C7H8CuIN2O (P-1): calculated and measured properties

Volume: calculated: r2SCAN+rVV10 10.73 Å³/atom | experiment: 11.18 Å³/atom (153 K, diffraction)